DFT results

LaTiAl4 in #191, +4.5% [11-20] uniaxial strain, lateral dimensions fixed by DFT-PBEsol => density of states within about 0.2 eV of the Fermi level 0.697 states/eV per atom, energy relative to the unstrained cell 19.20 meV/atom, uniaxial stress, positive in tension 6.560 GPa
ordered AlTe0.5Se0.25S0.25 in #6, +1% biaxial strain parallel to (100) by TASK => theoretical band gap 2.42 eV
NaCa2Ta3O10 in #123 by HSE06@PBE => theoretical smallest direct gap 4.461 eV
BiAsSe2Te, atomically thin sheet by DFT-PBE => mean in-plane Young's modulus of the sheet 56.73 N/m
In2GaAsSb2 in Pmn21, +2.4% uniaxial strain along [100], other dimensions held by r2SCANh => theoretical band gap 0.39 eV
GeSiN2O in Cm, -0.5% uniaxial strain along [100] by DFT-PBE (remark: doubtful) => hole mass (harmonic mean over directions) 2.857 m_e
simple cubic Bi by PET-OMAD-S (machine-learned potential) => volume 33.3 Å³ per atom; vs lab value: Bi (R-3m): volume 35.07 Å³/atom (78 K, diffraction)
In2AlGaO6 in R3, -3% biaxial strain in the (0001) plane by DFT-PBE => strain normal to the (0001) plane 2.367 %
GeZrTiO6 in P3m1 by SevenNet-0 (machine-learned potential) => formation energy -2.39 eV per atom
Pb3Ti2S7 in #139 by PET-OMat-S (machine-learned potential) (remark: without LO-TO splitting) => highest zone-center phonon 324 cm⁻¹
BSb, atomically thin sheet by PBEsol0 => ionization energy 5.09 eV
Pt3NiGe2Si2 in #6, -1.5% biaxial strain parallel to (001) by DFT-PBEsol => longest distance from Pt to its first shell of neighbours 2.972 Å, strain normal to the (001) plane 1.616 %
InGa2AlO6 in Cm, +1% biaxial strain in the (100) plane by DFT-PBE => energy relative to the unstrained cell 1.574 meV/atom, mean in-plane stress, positive in tension 2.331 GPa
L10 NiPt in #123 by AM05 (remark: doubtful) => largest spin moment on one atom 0.589 μB; vs lab value: Ni0.5Pt0.5 (alloy, Fm-3m): ordered moment 0.28 μB (for Ni, magnetic diffuse neutron scattering)
TiO2 in #194 by DFT-PBEsol (remark: doubtful) => hole mass (harmonic mean over directions) 1.424 m_e; vs lab value: TiO2 (anatase, I41/amd): hole mass 0.8 m_e (298 K)
MgHgAsBr in #160 by PET-OMat-S (machine-learned potential) => formation energy -0.48 eV per atom
LuYAl2O6 in I-42m by DFT-PBE => hole mass (harmonic mean over directions) 1.038 m_e
Sr2ZnN2 in I4/mmm, +1% biaxial strain in the (001) plane by DFT-PBE => lowest optical phonon at the zone centre (negative if imaginary) 112.0 cm⁻¹
CrSiTe3 in R-3 by r2SCANh => magnetic moment 0.60 μB per atom; vs lab value: saturation moment per atom 0.572 μB (single crystal, 2 K, SQUID magnetometry)
B2 ScAl by DFT-PBE => volume 19.3 Å³ per atom
ScNbO4 in P21, on the lattice of AlNbO4 by DFT-PBEsol => theoretical smallest direct gap 3.156 eV; vs lab value: unstrained ScNbO4 (monoclinic wolframite-type, P2/c): band gap 4.8 eV (powder, UV-vis diffuse reflectance)
In2Ga5P7 in #160, -0.75% biaxial strain parallel to (0001) by PET-OMat-S (machine-learned potential) => volume 22.2 Å³ per atom
Ti4AlGeC2 in P-6m2 by DFT-PBE => density of states within about 0.2 eV of the Fermi level 0.376 states/eV per atom
W2PtNi in Pmmm, +0.5% biaxial strain in the (001) plane by EAM (force field) => lowest optical phonon at the zone centre (negative if imaginary) 29.63 cm⁻¹
HfPtS4 in #10, -0.75% biaxial strain parallel to (100) by GW (G0W0 from PBE) => theoretical band gap 1.35 eV
wurtzite ZnO in P63mc by GW (G0W0 from PBE) => theoretical smallest direct gap 1.616 eV; vs lab value: band gap 3.3 eV (adamantine, 300 K)
LuTaN2F2 in #115 by HSE06@PBE => theoretical band gap 3.60 eV
CuSe in #129, uniaxial strain ∥ [100]: -1.5% by PBE+D3(BJ)+SOC => density of states within about 0.2 eV of the Fermi level 0.671 states/eV per atom, mean Fermi velocity 4.662 10⁵ m/s
GaN, -2% biaxial strain parallel to (0001) by Stillinger-Weber (force field) => energy relative to the unstrained cell 11.98 meV/atom, mean in-plane stress, positive in tension -8.556 GPa
ordered GeS0.5Se0.5, atomically thin sheet, biaxial in-plane strain ε = +0.5% by DFT-PBEsol => energy relative to the unstrained cell 0.221 meV/atom, mean in-plane stress, positive in tension 0.342 N/m
LiF by DFT-PBEsol => volume 8.1 Å³ per atom; vs lab value: volume 8.17 Å³/atom (diffraction)
Pb3ZrTi2O9 in #6 by DFT (LDA) (remark: doubtful: it includes the strain energy of another functional's geometry) => formation energy -2.62 eV per atom